| Formula | Symmetry | Case | Theory | Remark | Result | observed |
|---|---|---|---|---|---|---|
| Nb4VN5 | P-6m2 | +1% biaxial strain in the (0001) plane | DFT-PBEsol | - | atomic volume 10.4 Å³ per atom | - |
| CsCl-type TmCd | Pm-3m | - | RPBE | - | total magnetic moment per atom 0.80 μ_B/atom | - |
| alpha-quartz silica | P3121 | - | PET-OMat-S (machine-learned potential) | - | bulk modulus B 39 GPa | bulk modulus = 37 GPa (quartz, adiabatic) |
| Au2In3Sn | R-3m | ordered R-3m structure with 50% unlike-atom pairs | r2SCAN+SOC | doubtful: it includes the strain energy of another functional's geometry | ΔE relative to the R3m configuration -0.283 meV/atom | - |
| MgZnHf2O6 | R3 | - | DFT-PBEsol | - | E_f -3.02 eV per atom | - |
| rock-salt InN | Fm-3m | at 12 GPa | PBE+rVV10L | - | atomic volume 12.1 Å³ per atom | InN (P63mc) at ambient pressure: volume = 15.39 Å³/atom (diffraction) |
| BiIn | P4/mmm | - | DFT-PBE | - | atomic volume 30.3 Å³ per atom | BiIn (P4/nmm): volume = 29.88 Å³/atom (diffraction) |
| Au5Ag6In3 | P3m1 | biaxial ε_∥ = -1.5%, (0001) plane | PET-OMat-S (machine-learned potential) | - | E_strain 2.235 meV/atom; direction-averaged in-plane stress σ_ip (positive for tension) -1.387 GPa | - |
| CdSnSiGeO7 | P1 | uniaxial [010] strain of +1.2% | DFT-PBEsol | - | E_strain 0.648 meV/atom; uniaxial stress (tension positive) 1.521 GPa | - |
| W3MoO12 | P4/mmm | - | HSE06@PBE | - | calculated VBM–CBM gap 1.82 eV | - |
| rock-salt niobium monocarbide | Fm-3m | - | PBEsol+SOC | - | density of states within about 0.2 eV of the Fermi energy 0.368 states/eV per atom; average Fermi velocity 8.077 10⁵ m/s | - |
| ordered Cs0.5Na1.5S | C2/m | - | DFT-PBEsol | - | bulk modulus B 18 GPa | - |